First-principles data

Crystal	Space group	Functional	Result	lab value
YMoI4Br2	C2	r2SCAN+rVV10	formation enthalpy -1.09 eV/atom	-
KBe2H5	P321	DFT-r2SCAN	mean atomic volume 11.3 Å³/atom	-
ZrMnFeRh5	P4/mmm	DFT-r2SCAN	formation enthalpy -0.47 eV/atom	-
Na2CdS2	Pccn	DFT-r2SCAN	density 3.06 g/cm^3; cohesive energy per atom 2.90 eV/atom	-
LiCrO2	Cmc21	DFT-r2SCAN	maximum local magnetic moment 2.36 μ_B; magnetic polarization J 0.00 T; energy change from FM to the most stable non-FM ordering -78 meV per magnetic atom	LiCrO2 (R-3m): ordered moment = 2.68 μB (for Cr, give or take 0.13)
Si2O3(OH)2	C2	r2SCAN+rVV10	mean atomic volume 11.5 Å³/atom	-
Pb3Mo2F12	P-6	DFT-r2SCAN	mean atomic volume 16.3 Å³/atom	-
RbSbSe2	P2_1/c	r2SCAN+rVV10	formation enthalpy -0.80 eV/atom	-
Ra2BiFeO6	Fm-3m	r2SCAN+U	density 9.20 g/cm^3; signed distance to the hull of all other phases (positive above) -8 meV atom⁻¹	-
Lu2ZnZrO6	P2_1/c	DFT-HSE06	mean atomic volume 12.2 Å³/atom	-
Mg2MnO3	Cmc2_1	r2SCAN+U	calculated VBM–CBM gap 2.12 eV	-
Mg2HgF6	Pnma	DFT-r2SCAN	density 5.55 g/cm^3; signed distance to the hull of all other phases (positive above) 19 meV atom⁻¹; cohesive energy per atom 4.09 eV/atom	-
LiMnAs	P4/nmm	DFT-PBE	maximum local magnetic moment 3.54 μ_B; magnetic polarization J 0.00 T; energy change from FM to the most stable non-FM ordering -468.1 meV per magnetic atom	ordered moment = 3.72 μB (for Mn, at 1.6 K, by neutron diffraction, on a powder)
YCoC2	Cc	DFT-r2SCAN	formation enthalpy -0.39 eV/atom	-
RbPoF5	I4mm	DFT-r2SCAN	magnetic moment 0.00 μ_B/atom	-
CsAuSb	C2/m	DFT-r2SCAN	mean atomic volume 36.1 Å³/atom	-